At the PW91 level, cubic Mn$_3$InC [Pm$\bar{3}$m] (ferromagnetic (111) planes stacked antiferromagnetically) (remark: doubtful: it includes the strain energy of another functional's geometry) shows an energy relative to the FM-initialized state of -20.20 meV per Mn atom.

At the GGA-PBE level, Ni2CuSn [Amm2] (at 3 GPa) shows a longest Cu bond length in the first coordination shell of 2.847 Å and a volume change of -1.937 %.

According to GGA-PBE, a sheet of MoS2 (+1.5% biaxial strain in its plane) has an ionization energy of 5.84 eV.

According to r²SCAN, hexagonal NiS (under biaxial strain of +2.4% in the (11$\bar{2}$0) plane, other dimensions fixed) has a calculated VBM–CBM gap of 0.00 eV. Experimentally, unstrained NiS (hexagonal NiAs-type, low-temperature phase, P63/mmc) has a band gap of 0.15 eV (single crystal, optical reflectivity).

According to LDA, rhombohedral HfZrNi$_2$Sn$_2$ [R3m] (-1% uniaxial deformation along [0001]) has a cell parameter a of 4.247 Å, a unit-cell edge length c of 20.54 Å, a theoretical density of 9.693 g/cm³, an average nearest-neighbor distance of 2.569 Å, a minimum distance from Ni to its nearest neighbors of 2.560 Å and a longest Ni bond length in the first coordination shell of 2.599 Å.

At the GGA-PBE level, rhombohedral YFe$_3$ [R$\bar{3}$m] ((0001)-plane biaxial strain: -2.4%) shows a density of states N(E) averaged over approximately E$_F$ ± 0.4 eV of 1.026 states/eV per atom, a near-E$_F$ spin polarization of -15.54 %, a largest local magnetic moment (spin contribution) of 2.180 Bohr magnetons, an E(ε) − E(0) of 11.24 meV/atom and an average in-plane stress (σ$_{xx}$ + σ$_{yy}$)/2 (tensile > 0) of -5.047 GPa. In the lab, unstrained YFe3 (R-3m) shows an ordered moment of 1.77 μB (polycrystal, for Fe, 2 K, mean over Fe sites).

According to rVV10, orthorhombic Sr$_6$SiGeO$_2$ [Pmma] has a calculated lowest direct band-gap energy E$_{dir}$ of 0.160 eV.

At the PET-OMat-S (machine-learned potential) level, cubic YCl$_3$ [Pm$\bar{3}$m] shows a shear modulus (VRH average) of 16.58 GPa, an E$_{Hill}$ of 43.11 GPa, an elastic stiffness constant C$_{11}$ of 95.55 GPa, an elastic stiffness constant C$_{12}$ of 6.13 GPa and an elastic stiffness constant C$_{44}$ of 7.26 GPa.